r2SCAN gives Rh$_{2}$VIn [Fm-3m, cubic] a bulk modulus of 183 GPa.

r2SCAN gives ZnBe$_{3}$Mo$_{4}$N$_{8}$ [Pm, monoclinic] a bulk modulus of 282 GPa.

r2SCAN gives Hf2SiAs3 [P-4m2] a bulk modulus of 124 GPa.

r2SCAN predicts that Sc$_{4}$C$_{3}$ [I-43d, cubic] has a bulk modulus of 118 GPa. In experiments on Sc4C3 (I-43d), the bulk modulus is 157 GPa.

r2SCAN predicts that lithium fluoride [P6$_{3}$/mmc, hexagonal] has a bulk modulus of 77 GPa. When LiF (phase not stated) is measured, the bulk modulus is 69.8 GPa (295 K, cubic, from single-crystal elastic constants).

r2SCAN gives KSr3AlTiRu2O12 [Fd-3m] a bulk modulus of 184 GPa.

r2SCAN predicts that Ti$_{3}$SiC [Cmcm, orthorhombic] has a bulk modulus of 174 GPa.

r2SCAN gives YMnAl4 [F-43m] a bulk modulus of 78 GPa.

r2SCAN gives NbMn$_{6}$Al$_{6}$Si$_{8}$ [C2, monoclinic] a bulk modulus of 121 GPa.

r2SCAN predicts that YMn3Ni2 [No. 191] has a bulk modulus of 97 GPa.

r2SCAN gives Co$_{6}$BeSi$_{12}$ [Cm, monoclinic] a bulk modulus of 180 GPa.

r2SCAN+rVV10 predicts that CdTh$_{5}$Se$_{4}$ [R-3m, rhombohedral] has a bulk modulus of 96 GPa.